compound & symmetry & system & measured & functional & remark & highest optical phonon frequency at Γ [cm-1] \\
\hline
Ag₂CdSiSeTe₃ & No. 8 & -3.6% equibiaxial strain in (100), other strain components zero & - & HISS & without LO-TO splitting & 432 \\
Na₃Sr₃AsSb₂ & No. 189 & - & - & HSE06 hybrid DFT & without LO-TO splitting & 202 \\
FrCs₂I₃Br₆ & No. 12 & with the lattice vectors of FrCs₂I₃Cl₆ & - & DFT (PBEsol) & without LO-TO splitting & 192 \\
CsClF6 & R-3m & - & - & HISS & without LO-TO splitting & 615 \\
A15 Ta3Au & Pm-3n & +1% biaxial strain in the (001) plane & - & EAM (force field) & without LO-TO splitting & 202 \\
InAl3O6 & R-3 & - & - & r2SCAN meta-GGA & without LO-TO splitting & 731 \\
Nb & No. 70 & at 9 GPa & - & GAM & without LO-TO splitting & 264 \\
ordered Sn₀.₈Ge₀.₂S & No. 79 & - & - & SevenNet-l3i5 (machine-learned potential) & without LO-TO splitting & 209 \\
Y₂S₃ & No. 12 & with the lattice vectors of Sc₂S₃ & - & HSE06 hybrid DFT & without LO-TO splitting & 394 \\
SnTaGe₂ & No. 156 & - & - & PET-OMat-S (machine-learned potential) & without LO-TO splitting & 274 \\
Tl₃AsSe₃ & No. 160 & at 1 GPa & - & DFT (PBEsol) & without LO-TO splitting & 234 \\
InGaZnO₄ & No. 160 & uniaxial [0001] strain of +2% & - & DFT (PBEsol) & without LO-TO splitting & 607 \\
ordered LuTe₀.₅S₀.₅ & No. 160 & - & - & PET-MAD-S 1.6 (machine-learned potential) & without LO-TO splitting & 293 \\
ordered Cd₀.₇₅Hg₀.₂₅TlCl & No. 121 & - & - & PET-OMat-S (machine-learned potential) & without LO-TO splitting & 99 \\
spinel Ge₃N₄ & - & - & highest zone-centre phonon = 856 cm⁻¹ (powder, Raman spectroscopy) & Hartree-Fock & without LO-TO splitting & 980 \\
ordered ZnSe₀.₅Te₀.₅ & No. 26 & - & - & Stillinger-Weber (force field) & without LO-TO splitting & 317 \\
Ta₄MnCo & No. 97 & - & - & DFT (PBEsol) & without LO-TO splitting & 299 \\
Li₂BeSiTe₄ & No. 82 & - & - & HSE06 hybrid DFT & without LO-TO splitting & 450 \\
Ba2RuZnO6 & Fm-3m & +2% uniaxial strain along [111] & - & CHGNet 0.3.0 (machine-learned potential) & not the ground state; without LO-TO splitting & 637 \\
Ca₂Li₃ & No. 164 & - & - & WC & without LO-TO splitting & 410 \\
ScNbW₄ & No. 216 & - & - & PET-OMAD-S (machine-learned potential) & without LO-TO splitting & 280 \\
TlAuI₂ & No. 12 & uniaxial [001] strain of +0.5% & - & DFT (PBEsol) & without LO-TO splitting & 200 \\
Mo2RhCo & Pmmm & +3.6% uniaxial strain along [001] & - & HSE06 hybrid DFT & without LO-TO splitting & 234 \\
MnRh2Al3 & P4/mmm & +1% biaxial strain in the (110) plane & - & MACE-MPA-0 (machine-learned potential) & without LO-TO splitting & 329 \\
Cs₂CuCl & No. 63 & - & - & r2SCAN meta-GGA & without LO-TO splitting & 212 \\
ordered NaGaTe₀.₅Se₁.₅ & No. 5 & - & - & DFT (PBEsol) & without LO-TO splitting & 249 \\
AsAlNP & No. 17 & - & - & PET-OMAD-S (machine-learned potential) & without LO-TO splitting & 773 \\
ordered In₀.₅Ga₀.₅S & No. 11 & - & - & r2SCAN meta-GGA & without LO-TO splitting & 430 \\
ZrSnPtS₆ & No. 156 & - & - & r²SCAN+D3(BJ) & without LO-TO splitting & 368 \\
A15 V3Au & Pm-3n & +2.4% biaxial strain in the (001) plane, other dimensions held & - & MACE-MPA-0 (machine-learned potential) & without LO-TO splitting & 177 \\
Ga₇P₃AsSb₃ & No. 160 & - & - & DFT (PBEsol) & without LO-TO splitting & 353 \\
BaAuSn & P63/mmc & +1.5% biaxial strain in the (11-20) plane & - & DFT (PBEsol) & without LO-TO splitting & 155 \\